DFT results

At the r2SCANh level, ordered ZnGe0.5Si0.5N2 (space group P21) shows a computed band-gap energy of 4.03 eV.

According to r²SCAN, the palladium germanide Pd5Ge2 (space group C2/c) has a heat of formation of -0.43 eV atom⁻¹.

According to GGA-PBEsol, intermetallic ScGa (space group Cmcm) has a volume per atom of 19.4 Å^3/atom. In the lab, ScGa (Cmcm) shows a volume of 19.98 Å³/atom (diffraction).

At the derived from HSE06, and from the study of doping limits (r2SCAN, against HSE06's band edges) level, inverse spinel Zn2SnO4 (space group Imma) shows an energy span from the hole-doping limit to the electron-doping limit of 2.18 eV.

According to r2SCAN+U, the copper magnesium chromium oxide Cu15Mg8CrO32 (space group C2/m) (remark: the magnetic order is undecided) has a site magnetic moment (max.) of 2.34 Bohr magnetons, a magnetisation μ_0M of 0.06 T and an energetic preference for ferromagnetism over the lowest-lying alternative ordering of 0.0 meV per magnetic atom.

At the r²SCAN level, ZrTi3 (space group P63/mmc) shows a net magnetic moment μ of 0.00 Bohr magnetons per atom.

According to RPBE, the (110) surface of β-Ta3Ge has a DFT-RPBE adsorption energy E_ads of H of -0.77 eV, an energy of adsorption of OH (GGA-RPBE) of -1.493 eV and an energy of adsorption of H minus that of OH using the Hammer–Hansen–Nørskov revised PBE (RPBE) functional of 0.72 eV.

According to r²SCAN, the nickel palladium germanide NiPdGe2 (space group P21/m) (remark: +1.45 eV and +0.77 eV on other faces) has a r2SCAN adsorption energy of H relative to that of CO of 1.35 eV.

According to r2SCAN+rVV10, the (101) surface of intermetallic TaMo2 (space group I4/mmm) has a surface energy σ of 3.84 J/m^2.

At the HSE level, ZrP2O7 (space group Pnnm) shows a computed smallest valence-to-conduction band separation at the same k-point of 6.11 eV and a computed E_gap with SO coupling of 6.11 eV.

At the r2SCAN+rVV10 level, ordered InAs0.25P0.75 (space group P-43m) shows a G-modulus of 32 GPa and a Young's modulus of 84 GPa.

At the band alignment (HSE06, as a correction to r2SCAN+rVV10) level, the (100) surface of sodium terbium oxide NaTbO2 (space group I41/amd) (remark: 4f levels left out) shows a lower of the HSE06 electron and hole injection barriers from GaAs of 0.18 eV, a HSE06 hole injection barrier from GaAs at the lowest-energy surface of 0.18 eV and an E_CBM − E_CBM(GaAs) for the most stable facet in HSE06 of 4.02 eV.

At the r²SCAN level, Sr4SnO6 (space group Cmce) shows a ρ of 5.35 g/cc, a formation energy with respect to competing phases of 41 meV atom⁻¹ and an atomisation energy per atom of 5.22 eV atom⁻¹.

At the r²SCAN level, KLaAu2Sb2 (space group P-3m1) shows a computed band-gap energy of 0.00 eV.

At the HSE level, the zinc indium tin oxide ZnIn2SnO6 (space group R3) shows a computed smallest valence-to-conduction band separation at the same k-point of 3.05 eV.

At the r2SCANh level, Mg11Zn24GeO36 (space group Fmm2) shows a volume per atom of 11.8 Å^3/atom.

According to RPBE, the (001) surface of terbium bismuth telluride Tb4Bi3Te (space group I4/mmm) (remark: on the TbBi side of (001), next to Tb) has a RPBE dissociative adsorption energy of H2O (adjacent fragments) of -0.20 eV.

At the PBE0 level, the zirconium tantalum oxide Zr15TaO32 (space group P1) shows a ρ of 6.11 g/cc and a formation energy with respect to competing phases of 14 meV atom⁻¹.

At the r2SCAN+rVV10 level, Cs2Mg2Te3 (space group C2/m) shows a volume per atom of 40.0 Å^3/atom.

At the r²SCAN level, intermetallic Th3Ru (space group Pnma) shows a net magnetic moment μ of 0.00 Bohr magnetons per atom.

At the r²SCAN level, intermetallic Hf2Zr2Co2In5 (space group P2/m) shows a net magnetic moment μ of 0.00 Bohr magnetons per atom.

According to r²SCAN, the (12-32) surface of barium zirconium oxide Ba4ZrO6 (space group R-3c) has a surface energy σ of 0.75 J/m^2.

According to HSE, BaBi2O6 (space group P-31m) has a computed band-gap energy of 2.81 eV. Measurements on it find an optical gap of 1.93 eV (diffuse reflectance).

According to RPBE, the (111) surface of zirconium zinc oxide Zr4Zn2O (space group Fd-3m) has a DFT-RPBE adsorption energy E_ads of H of -1.08 eV.